Calculated properties

Compound, Space group, System, Functional, Remark, Result, experiment
NbPt₂Se₆, #164, -, GFN1-xTB (tight binding), -, density of electronic states g(E) within roughly 0.2 eV on either side of the Fermi level 0.998 states/eV per atom, -
La₃Si₂N₃O₄, #71, "biaxial ε∥ = +0.75%, (001) plane", MACE-MPA-0 (machine-learned potential), -, V/N 12.2 A^3/atom, -
Ruddlesden-Popper Sr₂SnO₄, #139, -, PET-OMat-S (machine-learned potential), -, V/N 15.4 A^3/atom, -
Al2SeS, P-6m2, -, PBE+D4, -, lowest optical phonon frequency at Γ (imaginary shown as negative) 27.48 1/cm, -
In₄Sb₃P, #215, -, DFT-LDA, -, bulk modulus 51 GPa, -
wurtzite GaN, P63mc, -, DFT (PBEsol), -, static k value 10.4, "static permittivity = 9 (hexagonal, 298 K)"
PtS₂, -, two-dimensional crystal, DFT-LDA, -, lowest optical phonon frequency at Γ (imaginary shown as negative) 305.5 1/cm, -
Si₃H, -, "two-dimensional crystal, under an in-plane biaxial strain of -1%", BLYP, -, electron affinity (EA) 3.32 eV, -
CaCdNi₄O₈, #216, -, DFT-LDA, -, density of electronic states g(E) within roughly 0.4 eV on either side of the Fermi level 0.607 states/eV per atom; electron spin polarization in an energy window around EF 52.79 %; largest single-site spin moment (m_max) 0.617 μ_B, -
GaBi, R-3m, -, DFT (PBE), -, ρ_calc 8.601 g/cm^3; mean NN distance 3.273 angstrom; unit-cell parameter a 3.463 angstrom; c lattice constant 15.54 angstrom; shortest interatomic distance involving Bi 3.273 angstrom, -
NaNCO, R3m, -, DFT (PBEsol), -, static k value 4.4, -
HfO2, P42/nmc, +1% uniaxial strain along [001], DFT (PBEsol), -, unit-cell parameter a 3.561 angstrom; c lattice constant 5.196 angstrom; ρ_calc 10.61 g/cm^3; mean NN distance 2.063 angstrom; shortest Hf–neighbor distance in the first coordination shell 2.063 angstrom; maximum first-shell Hf–neighbour separation r_max 2.063 angstrom, "unstrained HfO2 (tetragonal, P42/nmc): density = 10 g/cm³ (high-temperature form)"
SrAl2ZrO6, R32, -, DFT (PBEsol), -, V/N 10.1 A^3/atom, -
InGaN₂, #33, -, DFT (PBE), -, energy per atom referenced to the R-3m structure -385.6 meV atom⁻¹, -
ScAsGa4Al2N8, I-4m2, -, DFT (PBEsol), -, density of electronic states g(E) within roughly 0.4 eV on either side of the Fermi level 0.083 states/eV per atom, -
Ti₂O₃, #166, under 3 GPa, DFT (PBE), -, V/N 20.1 A^3/atom, Ti2O3 (R-3c) at ambient pressure: volume = 10.44 Å³/atom (diffraction)
CsKMgSe₂, #115, -, DFT (PBEsol), -, static k value 8.7, -
GaBAsSb, #25, in the InBAsSb lattice, DFT-LDA, -, density of electronic states g(E) within roughly 0.2 eV on either side of the Fermi level 0.441 states/eV per atom; average band velocity magnitude at EF 6.391 10⁵ m/s, -
CdZnGa4O8, C2/m, -1% biaxial strain in the (001) plane, DFT (PBE), -, V/N 11.2 A^3/atom, -
CaSrHf₂O₆, #38, -, DFT (PBE), doubtful: it includes the strain energy of another functional's geometry, enthalpy of formation -3.37 eV per atom, -
ZrSiN2O, Cc, -, SevenNet-0+D3(BJ) (machine-learned potential), -, "modulus of rigidity (Hill average) 40.39 GPa; E_VRH 108.6 GPa; Hill-averaged Poisson ratio 0.344; polycrystalline longitudinal elastic wave velocity vl 7.001 km s⁻¹; speed of sound (shear waves, polycrystal) 3.414 km s⁻¹; Debye temperature from elastic constants 456.5 K", -
SiGe, #38, -, GFN1-xTB (tight binding), -, V/N 23.1 A^3/atom, -
thortveitite-type Cd₂As₂O₇, -, -, hybrid DFT (HSE06), -, computed band gap 3.39 eV, -
KAg₄In₆, #187, -, DFT-LDA, doubtful: it includes the strain energy of another functional's geometry, enthalpy of formation -0.10 eV per atom, -